trigonal S1 Se7 Sn2 V2 (P3m1, No. 156); rev-vdW-DF2; average volume per atom: 22 Å3/atom
monoclinic Mg2 O8 V3 (C2/m, No. 12); MACE-MPA-0 (machine-learned potential); average volume per atom: 11 Å3/atom
BaNiPb2 (Cmcm); DFT (PBEsol); average volume per atom: 27 Å3/atom
monoclinic MgGeO3 (magnesium metagermanate) (P21/m, No. 11), -1.5% [010] uniaxial strain; rev-vdW-DF2; average volume per atom: 12 Å3/atom; vs measured: unstrained MgGeO3 (C2/c): volume = 10.88 Å³/atom (293 K, diffraction)